Calculated properties

| formula | space group | case | theory | remark | top optical phonon [cm-1] | measured |
|---|---|---|---|---|---|---|
| Cd$_{2}$ZnS$_{2}$Se | I-4m2, no. 119 | (001) plane strained biaxially by -1% | Stillinger-Weber (force field) | without LO-TO splitting | 439 | - |
| CdZn$_{3}$SSe$_{3}$ | R3m, no. 160 | - | PET-OMAD-S (machine-learned potential) | without LO-TO splitting | 280 | - |
| Mg$_{6}$ZnS$_{7}$ | R-3m, no. 166 | - | DFT-PBEsol | without LO-TO splitting | 397 | - |
| ferroelectric LiNbO$_{3}$ | - | starting from the R3c structure | DFT-PBEsol | without LO-TO splitting | 877 | LiNbO3 (R-3): highest zone-centre phonon = 738 cm⁻¹ (powder, Raman scattering) |
| Pb2SnTiO6 | R3m | +2% biaxial strain in the (0001) plane | DFT-PBE | without LO-TO splitting | 706 | - |
| CaH$_{2}$O$_{2}$ | - | 2D slab, both in-plane lattice constants changed by +3% | DFT (r2SCAN) | without LO-TO splitting | 3860 | - |
| HfTaCN | P4/mmm, no. 123 | - | PET-OMAD-S (machine-learned potential) | without LO-TO splitting | 606 | - |
| hexagonal Na3Sb | P63/mmc | +0.75% biaxial strain in the (0001) plane | PET-OMAD-S (machine-learned potential) | without LO-TO splitting | 196 | - |
| Mg2ScTaO6 | Pmm2 | - | MACE-MPA-0 (machine-learned potential) | without LO-TO splitting | 826 | - |
| Ca$_{2}$ZrTiO$_{4}$S$_{2}$ | I4mm, no. 107 | lattice fixed to that of Pb$_{2}$ZrTiO$_{4}$S$_{2}$ | DFT (LDA) | without LO-TO splitting | 716 | - |
| MgHgSeTe | R3m, no. 160 | uniaxial strain ∥ [1-100]: -1.5% | DFT-PBEsol | without LO-TO splitting | 252 | - |
| Bi$_{2}$PtSnO$_{6}$ | R-3, no. 148 | - | SevenNet-0 (machine-learned potential) | without LO-TO splitting | 494 | - |